First-principles data

LDA run on β-iron monoboride, FM state finished: volume = 7.6 Å³/atom [lab value: FeB (Pnma): volume 8.23 Å³/atom (300 K, diffraction)]
r²SCAN run on Ge2ZrSnO6 (P4/mmm, #123), at a pressure of 8 GPa finished: lattice constant a = 4.019 Å, lattice constant c = 7.973 Å, density = 5.819 g/cm³, mean distance to the nearest neighbour = 2.153 Å, mean distance from the Ge site to its 12 nearest neighbours = 2.834 Å
GGA-PBEsol run on NaTl3 (Pm-3m, #221) finished: density = 9.763 g/cm³, mean distance to the nearest neighbour = 3.369 Å, lattice constant a = 4.765 Å, mean distance from the Tl site to its 12 nearest neighbours = 3.369 Å
r²SCAN run on PbAl2ZrO6 (I-42m, #121) finished: formation energy = -2.86 eV/atom